ordered Hf0.8Zr0.2Se2 (space group C2/m, monoclinic), two-dimensional (2D) nanosheet, layer number N = 1 by GW (G0W0@r2SCAN) → calculated band gap 1.87 eV
Ru4Pt (space group P63/mmc), (10-10) surface, 7.0 Å film by HSE → calculated band gap 0.00 eV
BaIr (space group P63/mmc), (11-20) surface, 5.3 Å film by r²SCAN → calculated band gap 0.00 eV
Cu3Sn2Bi(10-10) (space group P63/mmc, hexagonal), film thickness 3.6 Å by HSE → calculated band gap 0.00 eV
CaBi2F8 (space group I4/mmm) by r2SCAN+SOC → calculated band gap 3.66 eV
magnesium nitride(11-20) (space group R-3c, rhombohedral), film thickness 10.8 Å by sX-LDA → calculated band gap 0.99 eV; vs experiment: bulk Mg3N2 (Ia-3): band gap 2.8 eV
Y3Rh2PdIn3 (space group P-62m), (10-10) surface, 19.4 Å film by r²SCAN → calculated band gap 0.00 eV
Cr2Al3 (space group P4132) by HSE → calculated band gap 0.00 eV
orthorhombic lanthanum yttrium oxide(0 0 1), film thickness 8.8 Å by HSE → calculated band gap 4.50 eV
Sb2AsS2 (space group C2/m, monoclinic) by r2SCAN+D3(BJ)+SOC → calculated band gap 0.35 eV
Sc5Pt4Sn (space group P4/mmm), (110) surface, 9.2 Å film by MGGAC → calculated band gap 0.00 eV
ordered InP0.2As0.6Sb0.2(0 1 0) (space group Imm2, orthorhombic), film thickness 8.7 Å by HSE → calculated band gap 1.26 eV
Zr2Nb (space group P4/nmm, tetragonal) by PBEsol+DMFT → calculated band gap 0.00 eV
NiCu(0 0 1) (space group C2/m, monoclinic), film thickness 11.5 Å by r²SCAN → calculated band gap 0.00 eV
ordered Sn0.5Ge0.5S0.5Se1.5 (space group P21/m, monoclinic), two-dimensional (2D) nanosheet, thickness of 2 layers by HSE06+D3 → calculated band gap 0.96 eV
Bi2Sb4S4Te5 (space group Cm, monoclinic), two-dimensional (2D) nanosheet, thickness of 2 layers by r2SCAN+D3(BJ) → calculated band gap 0.50 eV